DFT results

Measurements on unstrained Cl6Cs2Sn (Fm-3m) find a volume of 30.97 Å³/atom (diffraction).
Task: estimate the DFT (PBEsol) result for vacancy-ordered double perovskite Cl₆Cs₂Sn (-0.75% biaxial strain in the (001) plane).
Answer: volume 30.5 Å³ per atom

Q: What does vdW-DF2 give for K5NaS3 (P-62m)?
A: The volume is 33.3 Å³ per atom.

Task: estimate the r2SCAN+D3(BJ) result for AgAuLiSn (F4̄3m).
Answer: volume 17.6 Å³ per atom

In the lab, unstrained NiTe (P63/mmc) shows a volume of 18.15 Å³/atom (diffraction).
Q: What does DFT (PBEsol) give for NiAs-type NiTe (P63/mmc) (-3% uniaxial strain along [0001])?
A: The volume is 17.5 Å³ per atom.